First-principles data

| Formula | Symmetry | System | Method | Remark | Result | measured |
|---|---|---|---|---|---|---|
| RuMnAs | P$\bar{6}$2m | - | LAK | - | net moment 1.37 μB per atom | net moment = 1.32 μB/atom (from the saturation magnetisation) |
| Na2BiSbO6 | R3 | +0.5% biaxial strain in the (0001) plane | SCAN | doubtful: the cell isn't fully relaxed | hole mass (harmonic mean over directions) 5.707 m_e; energy relative to the unstrained cell 0.461 meV/atom; mean in-plane stress, positive in tension 1.279 GPa | - |
| MoTe$_2$ | - | 2D sheet | hybrid DFT (HSE06) | - | calculated smallest direct gap 1.668 eV | - |
| VNb$_2$HfC$_4$ | R3m | - | DFT (LDA) | - | calculated band gap 0.00 eV | - |